Simulation summary

Q: What does DFT-PBEsol give for ScN in P63mc (on the lattice of InN)?
A: The bulk elastic modulus is 101 GPa.
Experiment gives ScN (Fm-3m) a bulk modulus of 221 GPa (powder, synchrotron XRD in a diamond anvil cell to 53.9 GPa).

Q: What does PBE+U give for alpha-ferrous sulfate?
A: The highest spin magnetic moment among all atomic sites is 3.618 Bohr magnetons.
In the lab, FeSO4 (Cmcm) shows an ordered moment of 4.1 μB (orthorhombic, for Fe, 4.2 K).

Q: What does DFT (LDA) give for ZrTiO4 (zirconium titanate) in P2_1/m, no. 11 (9 GPa) (remark: doubtful)?
A: The directionally averaged hole effective mass (harmonic mean) is 1.164 m0.

Task: estimate the DFT-PBE result for defect chalcopyrite zinc gallium selenide in I-4, no. 82.
Answer: conduction-band effective mass 0.14 m0

Q: What does MACE-MPA-0 (machine-learned potential) give for HfZrGe2O8 in I-4m2, no. 119?
A: The elastic constant C44 is 76.90 GPa.

Task: estimate the DFT-PBE result for Li2O (lithium oxide) in Fm-3m, no. 225 (biaxial ε∥ = -0.8%, (111) plane).
Answer: total energy per atom referenced to zero strain 0.585 meV per atom and mean biaxial stress (tension positive) -1.435 GPa

Task: estimate the HSE06@PBE result for a nanosheet of GaSe (gallium selenide).
Answer: calculated electronic band gap 2.61 eV

Q: What does DFT (LDA) give for Pb2OTe in P-4m2, no. 115 (remark: without LO-TO splitting)?
A: The ω_max(Γ) is 148 cm-1.

Q: What does DFT-PBE give for SmFe4Co5Ge4 in I4/mcm, no. 140?
A: The V/N is 13.2 Å³/atom.

Task: estimate the DFT-PBEsol result for MgHg2BeS4 in P3m1.
Answer: crystal density 5.356 g/cm^3, mean NN distance 2.344 Å, unit-cell parameter a 3.917 Å, c-axis length 26.26 Å and avg. NN distance at the Be site (4 neighbors) 2.268 Å

Q: What does SevenNet-l3i5 (machine-learned potential) give for LaTiAsO6 in P312, no. 149?
A: The minimum optical phonon frequency ω_min at the Γ point (imaginary modes negative) is 97.42 cm-1.

Task: estimate the DFT-PBEsol result for Cd4Pb2S3Se3 in P3m1.
Answer: V/N 29.2 Å³/atom